Q: What does PET-OMAD-S (machine-learned potential) give for GeSi2N4 (Pm) (-3% uniaxial strain along [010])?
A: The volume per atom is 10.9 A^3/atom.

Task: estimate the PBE+D3(BJ) result for WMoS2Se2 (Pm) ((001) plane strained biaxially by -0.5%).
Answer: longest Mo bond length in the first coordination shell 2.527 angstrom and lattice strain perpendicular to the (001) planes 0.191 %

Q: What does r2SCAN+rVV10 give for AlB3N3P (P3m1) (remark: doubtful: it includes the strain energy of another functional's geometry)?
A: The E_form is -0.87 eV per atom.

Q: What does PBE give for BAlN2 (P3m1)?
A: The harmonic mean of the directional hole effective masses is 0.912 m₀.

Task: estimate the rev-vdW-DF2 result for Ge2SbGaTe5 (P3m1) (+1% biaxial strain in the (0001) plane, other dimensions held).
Answer: mean nearest-neighbour distance 2.941 angstrom, distance from gallium to the closest atom in its first coordination shell 2.799 angstrom and longest Ga bond length in the first coordination shell 3.119 angstrom

Task: estimate the r2SCAN+SOC result for YRu2P2 (I4/mmm) (-1% uniaxial strain along [001]).
Answer: density of electronic states g(E) within roughly 0.2 eV on either side of the Fermi level 0.344 states/eV per atom, strain energy 1.032 meV atom⁻¹ and uniaxial stress (+ tensile, − compressive) -2.150 GPa

Task: estimate the PBEsol result for TaVSe5 (I4mm) (P = 4 GPa).
Answer: dilatation ΔV/V -9.623 %

Task: estimate the LDA result for Ge4Si (C2/m).
Answer: E_form 0.01 eV per atom

Q: What does LDA give for In4NAs3 (Pmm2)?
A: The volume per atom is 23.7 A^3/atom.

Q: What does LDA give for Ti3NiSi4 (Pm)?
A: The lattice parameter a is 4.905 angstrom, the lattice parameter b is 3.817 angstrom, the lattice constant c is 5.914 angstrom, the volumetric mass density is 4.837 g cm⁻³, the mean nearest-neighbour distance is 2.407 angstrom and the angle between the a and c axes of the conventional cell is 102.7 °.

Q: What does PBEsol give for a freestanding sheet of NbWS2Se2 (in-plane strain: +1.5%, biaxial)?
A: The work function Φ is 5.72 eV.

Task: estimate the r2SCAN result for Rb2Mn2NiO4 (C2/c).
Answer: magnetic moment per atom 0.00 μ_B/atom

Q: What does PBEsol give for YSc4GaN6 (Cm) (on the lattice of YSc4InN6) (remark: doubtful: the gap is so narrow that the bands may be inverted)?
A: The electron effective mass is 0.23 m₀.

Task: estimate the PBE+U result for Cr8AgO13 (R-3).
Answer: lattice parameter a 7.824 angstrom and lattice constant c 13.92 angstrom

Task: estimate the PBE result for Pt2Ge (Pnma).
Answer: volume per atom 15.9 A^3/atom

Task: estimate the PBE result for Hf3VO8 (Cmmm).
Answer: theoretical band-gap energy 0.00 eV

Q: What does r2SCAN give for PaN (P63mc)?
A: The density of electronic states g(E) within roughly 0.2 eV on either side of the Fermi level is 1.178 states/eV per atom, the mean Fermi velocity ⟨v_F⟩ is 2.022 10⁵ m/s, the Hill-averaged shear modulus G_H is 41.63 GPa, the E_VRH is 113.3 GPa, the energy relative to the rock-salt phase is 510.1 meV atom⁻¹ and the isotropic Poisson ratio (VRH) is 0.361.

Task: estimate the PBEsol result for willemite-II trisilicon tetranitride ((001) plane strained biaxially by +3%).
Answer: theoretical direct band gap 3.915 eV
When unstrained Si3N4 (Fd-3m) is measured, the band gap is 4.85 eV (powder, soft X-ray emission and absorption).

Task: estimate the PET-OMAD-S (machine-learned potential) result for gold (Fm-3m).
Answer: volume per atom 16.9 A^3/atom
In experiments on Au (Fm-3m), the volume is 16.88 Å³/atom (293 K, diffraction).

Q: What does HSE06 give for a freestanding sheet of diantimony tritelluride?
A: The electron affinity is 4.14 eV.

Task: estimate the LDA result for LiNiF4 (Cmmm).
Answer: min. optical phonon freq. at Γ (imag. as negative) 42.64 1/cm

Task: estimate the PET-OMat-S (machine-learned potential) result for Mn2RhCoGe2 (P-6m2) (remark: without LO-TO splitting).
Answer: highest Γ-point phonon frequency 277 1/cm

Task: estimate the WC result for Mg2SSe (P4/mmm) (-1.5% axial strain in the [110] direction).
Answer: electron effective mass 0.32 m₀

Q: What does HSE06@PBE give for CdZnSn2O6 (R3) ((0001) plane strained biaxially by -2.4%)?
A: The theoretical band-gap energy is 2.84 eV.